First-principles data

Ge2HfSi3N8 (Pm)
functional: PET-MAD-S 1.6+D3(BJ) (machine-learned potential)
atomic volume: 11.9 Å3/atom

B1 CdO, (001) face, 9.4 Å film
functional: PBE
DOS within ~0.2 eV of E_F: 0.055 states/eV per atom

GeH (P-3m1), sheet, 1 layer
functional: PBE0@PBE
calculated energy gap: 2.72 eV

β-NaFeO2-type MgSiN2
functional: AM05
calculated energy gap: 4.07 eV
expt.: band gap 5.6 eV (wurtzite-type superstructure, orthorhombic, powder, X-ray absorption and emission spectroscopy)

Ge3Si3N8 (Pm)
functional: PBEsol
calculated width of the largest electronic gap close to E_F: 3.270 eV
calculated energy separation between the highest filled and lowest empty states: 3.270 eV

NaGaSiGeO6 (C2)
functional: rSCAN
remark: doubtful: it includes the strain energy of another functional's geometry
formation energy referenced to the C2/c phases of NaGaSi2O6 and NaGaGe2O6: 4.133 meV atom⁻¹

β-Ge3N4, (0001) face, 6.2 Å film
functional: HSE06@PBE
calculated energy gap: 2.40 eV

SiO2, film with its surfaces parallel to the (110) planes, about 12 Å thick, with S for the outermost O
functional: PBEsol
valence band maximum below the vacuum level: 6.90 eV

AuCuSn2 (P-3m1), (10-10) face, 3.7 Å film
functional: PET-OMat-S (machine-learned potential)
surface formation energy: 0.55 J m-2

ZrSi2 (Fddd), (110) face, 11.0 Å film
functional: PBE
calculated energy gap: 0.00 eV
expt.: bulk ZrSi2 (Cmcm): band gap 0 eV (metallic, no gap)

Ga4P2AsSb (Cm), (010) face, 8.0 Å film
functional: HSE06@PBE
electron affinity: 3.80 eV

Ga5P2As2Sb (Cm), (010) face, 6.0 Å film
functional: PBE0@PBE
valence band maximum below the vacuum level: 5.75 eV

TiSnO4 (Cmmm)
functional: PBEsol
formation enthalpy: -2.44 eV atom⁻¹

RuNi (P4/mmm)
functional: r2SCAN+rVV10
DOS within ~0.2 eV of E_F: 1.216 states/eV per atom
⟨v_F⟩: 4.097 10⁵ m/s

GaAlO3 (R3c), (11-20) face, 9.8 Å film
functional: HSE06@PBE
electron affinity: 4.43 eV

HfTiN2 (C2/m), (010) face, 6.1 Å film
functional: r2SCAN
remark: doubtful: it includes the strain energy of another functional's geometry
surface formation energy: 3.03 J m-2